YSO in Cm, no. 8
functional: hybrid DFT (HSE06)
theoretical lowest direct bandgap: 3.654 eV

SrCF in C2/m, no. 12, -4.5% biaxial strain in the (001) plane
functional: HSEsol
theoretical E_g: 5.08 eV

intermetallic Ti5MoFe6 in Immm, no. 71, +3.6% uniaxial strain along [100], other dimensions held
functional: DFT (PBEsol)
magnetic moment per atom: 0.13 μB/atom

barium zirconium oxide (Ba4Zr3O10) in I4/mmm, no. 139, at 4 GPa
functional: DFT (r2SCAN)
volume change: -2.658 %

intermetallic Nb5V2 in I4/mmm, no. 139, -3.6% biaxial strain in the (001) plane
functional: DFT (PBEsol)
remark: doubtful: the average over energy may be far from the value at the Fermi level itself, and can even change the other way
electronic density of states near the Fermi level (within about 0.2 eV): 1.435 states/eV per atom

intermetallic ScAuSn in P-62m, no. 189
functional: BLYP
atomic volume: 23.0 A^3/atom
experimental value: ScAuSn (F-43m): volume 22.04 Å³/atom (diffraction)

B1 ZnO, -1.5% uniaxial strain along [001]
functional: sX-LDA
theoretical lowest direct bandgap: 3.804 eV
experimental value: unstrained ZnO (P63mc): band gap 3.3 eV (298 K)

Na3BrI2 in Cc, no. 9, P1 order with 56% unlike pairs
functional: DFT (PBEsol)
ΔH_f: -1.41 eV/atom